DFT results

Within SevenNet-l3i5 (machine-learned potential), orthorhombic NiCuAl₂ (Cmmm, #65) is found to have a volume of 14.7 Å³ per atom.
fluorite-type cobalt disilicide was studied in GFN1-xTB (tight binding), where its volume equals 13.7 Å³ per atom. In experiments on it, the volume is 12.87 Å³/atom (diffraction).
Within GGA-PBEsol, orthorhombic HfZrS₄ (Cmmm, #65) is found to have a volume of 22.4 Å³ per atom.
Ga2AlN2P (P3m1) (-1.5% biaxial strain in the (0001) plane) was studied in GGA-PBE, where its volume equals 13.8 Å³ per atom.